{"compound": "BiCu3S3", "space_group": "P212121", "method": "r2SCAN+D4", "highest zone-center phonon frequency with LO-TO splitting [cm-1]": 356}
{"compound": "c-BN", "method": "B3LYP", "bulk modulus B [GPa]": 386, "measured": "bulk modulus 369 GPa (cubic)"}
{"compound": "α-FeP₄", "space_group": "P2₁/c", "system": "structure from r2SCAN relaxation", "method": "DD-RSH-CAM", "calculated band gap E_g [eV]": 1.82, "measured": "band gap 0.32 eV (monoclinic, 300 K, thermal gap, twice the resistivity activation energy, resistivity vs temperature)"}
{"compound": "mixed-valence perovskite AuBr₃Cs", "method": "revTPSS", "ΔE_f [eV per atom]": -0.89}
{"compound": "beta-FeO₄S", "method": "BLYP", "cell length a [Å]": 8.860, "length of lattice vector b [Å]": 7.026, "c-axis lattice parameter [Å]": 4.939, "measured": "a = 8.704, b = 6.801, c = 4.787 Å (293 K, diffraction, on the paper's own axes)"}
{"compound": "rutile NiF2", "space_group": "P42/mnm", "method": "r2SCAN+D3", "spin magnetic moment of Ni [μB]": 1.70, "measured": "ordered moment 2 μB (rutile, for Ni)"}
{"compound": "hexagonal GaTi₂", "space_group": "P6₃/mmc", "method": "r2SCAN meta-GGA", "spin magnetic moment of Ti [μB]": 1.05}
{"compound": "trigonal P₂Pd₃S₈", "space_group": "P3̄m1", "system": "using the r2SCAN-rVV10 relaxed structure", "method": "r2SCAN0", "calculated band gap E_g [eV]": 3.48, "measured": "band gap 2.12 eV"}
{"compound": "T1-Mo₅Si₃", "method": "vdW-DF2", "magnetic moment [μ_B/atom]": 0.00}
{"compound": "trigonal CsO₁₂Se₂Ta₃", "space_group": "P3̄m1", "method": "DFT (PBEsol)", "ΔE_f [eV per atom]": -2.20}
{"compound": "rock-salt NY", "space_group": "Fm3̄m", "system": "structure from r2SCAN relaxation", "method": "G₀W₀@r2SCAN, plus r2SCAN's shift by spin-orbit coupling", "calculated E_g^dir [eV]": 1.52, "measured": "smallest direct gap 1.45 eV (powder, optical absorption edge)"}
{"compound": "BaFeSi4O10", "space_group": "P4/ncc", "method": "rev-vdW-DF2", "remark": "in its own antiferromagnetic order", "magnetic moment [μ_B/atom]": 0.00}
{"compound": "NaSi3BO8", "space_group": "P-1", "method": "revPBE+D3", "ΔE_f [eV per atom]": -2.58}
{"compound": "bixbyite Lu₂O₃", "method": "optB88-vdW", "cell volume per atom [Å^3/atom]": 14.1, "measured": "volume 14.04 Å³/atom (diffraction)"}
{"compound": "O3-LiO₂V", "method": "DFT-LDA", "cell length a [Å]": 2.730, "c-axis lattice parameter [Å]": 14.653, "measured": "a = 2.83, c = 14.87 Å (298 K)"}
{"compound": "orthorhombic Cl₄Cs₂Hg", "space_group": "Pnma", "method": "DFT-LDA", "cell length a [Å]": 9.589, "length of lattice vector b [Å]": 7.228, "c-axis lattice parameter [Å]": 12.848, "measured": "a = 9.814, b = 7.602, c = 13.42 Å (295 K, diffraction, on the paper's own axes)"}
{"compound": "rutile SnO2", "space_group": "P42/mnm", "method": "B3LYP", "static k value": 11.4, "measured": "static permittivity 14 (cassiterite, natural mineral, dielectric-liquid separation method)"}
{"compound": "CsBi3Se5", "space_group": "Pnma", "system": "on the r2SCAN+rVV10 structure", "method": "LAK", "calculated E_g^dir [eV]": 1.65}
{"compound": "Al₂Be₃O₁₈Si₆ beryl", "method": "DFT (PBEsol)", "static k value": 5.5, "measured": "static permittivity 6.75 (beryl)"}
{"compound": "CdCl2-type Cl₂Co", "space_group": "R3̄m", "method": "r2SCAN+D3", "remark": "D3 may have made this false", "ΔE_f [eV per atom]": -1.06, "measured": "formation enthalpy -1.08 eV/atom (hexagonal, 298 K)"}
{"compound": "hematite (Fe₂O₃)", "method": "PBE0", "aggregate shear modulus [GPa]": 93.9, "tensile modulus (isotropic) [GPa]": 247, "isotropic transverse contraction ratio": 0.314, "elastic stiffness c11 [GPa]": 372, "elastic stiffness c12 [GPa]": 177, "elastic stiffness c13 [GPa]": 143, "measured": "shear modulus 91 GPa (hematite, 298 K, isotropic average), Young's modulus 200 GPa (hematite, approximate), Poisson's ratio 0.28 (hematite), C11 355.9 GPa (single crystal, 298 K, ultrasonic)"}
{"compound": "monoclinic In₂Li₂S₆Si", "space_group": "Cc", "method": "revPBE+D3", "cell length a [Å]": 11.933, "length of lattice vector b [Å]": 6.805, "c-axis lattice parameter [Å]": 11.957, "∠(a, c) [°]": 110.75, "measured": "a = 12.074, b = 7.022, c = 12.08 Å (single crystal, 296 K, single-crystal diffraction, on the paper's own axes)"}
{"compound": "monoclinic AlLiO₆Si₂", "space_group": "C2/c", "method": "vdW-DF-cx", "elastic stiffness c33 [GPa]": 271, "elastic stiffness c44 [GPa]": 95.0, "elastic stiffness c66 [GPa]": 81.9}
{"compound": "monoclinic Ni₃Sn₄", "space_group": "C2/m", "method": "HSE06 hybrid DFT", "bulk modulus B [GPa]": 115}
{"compound": "rhombohedral Ni₃S₂", "method": "vdW-DF2", "longitudinal velocity of sound [km/s]": 5.24, "shear-wave speed [km/s]": 2.75, "Debye temperature θ_D [K]": 370}
{"compound": "perovskite KNiF3", "space_group": "Pm-3m", "method": "r2SCAN meta-GGA", "cell volume per atom [Å^3/atom]": 12.8}
{"compound": "orthorhombic B₁₅Na", "space_group": "Imma", "method": "PBE0", "cell length a [Å]": 5.827, "length of lattice vector b [Å]": 10.244, "c-axis lattice parameter [Å]": 8.389, "measured": "a = 5.847, b = 10.298, c = 8.415 Å (diffraction, on the paper's own axes)"}
{"compound": "zinc-blende InSb", "space_group": "F-43m", "method": "r2SCANh", "cell volume per atom [Å^3/atom]": 34.9, "measured": "volume 34.12 Å³/atom (diffraction)"}
{"compound": "fangite (AsS₄Tl₃)", "method": "r2SCAN0", "calculated band gap E_g [eV]": 3.44, "measured": "band gap 1.8 eV"}
{"compound": "rock-salt BaSe", "space_group": "Fm-3m", "method": "revPBE", "elastic stiffness c33 [GPa]": 70.8, "elastic stiffness c44 [GPa]": 15.7, "elastic stiffness c66 [GPa]": 15.7}
{"compound": "hexagonal Co₃V", "space_group": "P6₃/mmc", "method": "revPBE", "cell length a [Å]": 5.002, "c-axis lattice parameter [Å]": 12.192, "measured": "a = 5.032, c = 12.27 Å (diffraction)"}
{"compound": "rock-salt MgS", "method": "DFT (PBE)", "remark": "without LO-TO splitting", "highest phonon wavenumber at q = 0 (without LO–TO splitting) [cm-1]": 223, "measured": "highest zone-centre phonon 240 cm⁻¹ (infrared spectroscopy)"}